DFT results

compound  symmetry  case  theory  remark  result  experiment
Cu2Ga4In  C2/m, No. 12  -3% biaxial strain in the (100) plane  r2SCAN  -  average DOS within approximately ±0.2 eV of the Fermi level 0.301 states/eV per atom; direction-averaged in-plane stress σip (positive for tension) -3.739 GPa  -
Mg7Li  P-6m2  -  vdW-DF2  -  average DOS within approximately ±0.2 eV of the Fermi level 0.397 states/eV per atom  -
AlCoPtTi  F-43m, No. 216  -  LDA  -  average DOS within approximately ±0.2 eV of the Fermi level 1.017 states/eV per atom; avg. Fermi velocity vF 2.376 10⁵ m/s; spin polarisation of the electronic states near the Fermi level -16.46 %; largest local spin magnetic moment μ_spin 0.728 μB  -
CaMnAs  P4/nmm  at 4.5 GPa  r2SCAN  -  average DOS within approximately ±0.2 eV of the Fermi level 0.364 states/eV per atom; spin polarisation of the electronic states near the Fermi level -83.67 %; largest local spin magnetic moment μ_spin 3.946 μB  -
LiNiGa6  P4/mmm  -  optPBE-vdW  -  average DOS within approximately ±0.2 eV of the Fermi level 0.338 states/eV per atom  -
Co3Ni2Y  P6/mmm, No. 191  spins parallel  LDA+SOC  -  average DOS within approximately ±0.2 eV of the Fermi level 1.350 states/eV per atom; largest local spin magnetic moment μ_spin 1.382 μB  -
BiCrO3  Pm-3m, No. 221  -  WC  not the ground state  average DOS within approximately ±0.2 eV of the Fermi level 0.202 states/eV per atom; spin polarisation of the electronic states near the Fermi level 66.04 %; largest local spin magnetic moment μ_spin 2.170 μB  BiCrO3 (C2/c): ordered moment 2.55 μB (for Cr, by neutron diffraction)
Hf3NiP  Cmcm, No. 63  -  LDA  -  average DOS within approximately ±0.2 eV of the Fermi level 0.511 states/eV per atom  -
γ-manganese(II) sulfide  P63mc, No. 186  at 1 GPa  PBEsol+SOC  not the ground state  average DOS within approximately ±0.2 eV of the Fermi level 0.544 states/eV per atom; largest local spin magnetic moment μ_spin 4.234 μB; largest orbital moment magnitude on any atom 0.005 μB  MnS (wurtzite, P63mc) at ambient pressure: ordered moment 5 μB (for Mn)
InNi2PdSb  P3m1, No. 156  +3% biaxial strain in the (0001) plane, other dimensions held  PBEsol  -  average DOS within approximately ±0.2 eV of the Fermi level 0.570 states/eV per atom; strain-induced change in total energy 29.24 meV per atom; direction-averaged in-plane stress σip (positive for tension) 8.923 GPa  -
MoSeTe  P3m1, No. 156  on the lattice of MnSeTe  rVV10  -  average DOS within approximately ±0.2 eV of the Fermi level 0.656 states/eV per atom; avg. Fermi velocity vF 1.722 10⁵ m/s; G_VRH 31.43 GPa; aggregate Young's modulus Y (VRH) 79.13 GPa; elastic stiffness c11 95.62 GPa; elastic stiffness c12 24.31 GPa  -
δ-Al3Ni2  P-3m1, No. 164  +2.25% shear strain between [1-100] and [0001]  AM05  -  average DOS within approximately ±0.2 eV of the Fermi level 0.261 states/eV per atom; strain-induced change in total energy 1.969 meV per atom; shear stress τ 2.135 GPa  -
YPd5Al2  I4/mmm  -  PBEsol  -  average DOS within approximately ±0.2 eV of the Fermi level 0.255 states/eV per atom  -
Pt6AgAu  P4/mmm  +3% biaxial strain in the (001) plane  HSE06  -  average DOS within approximately ±0.2 eV of the Fermi level 0.621 states/eV per atom  -
Ag2In3SnZr2  Fmmm, No. 69  -  LDA  -  average DOS within approximately ±0.2 eV of the Fermi level 0.376 states/eV per atom  -
MnNi6Pd  P-6m2, No. 187  -  r2SCAN  -  average DOS within approximately ±0.2 eV of the Fermi level 1.035 states/eV per atom; spin polarisation of the electronic states near the Fermi level -70.80 %; largest local spin magnetic moment μ_spin 3.747 μB  -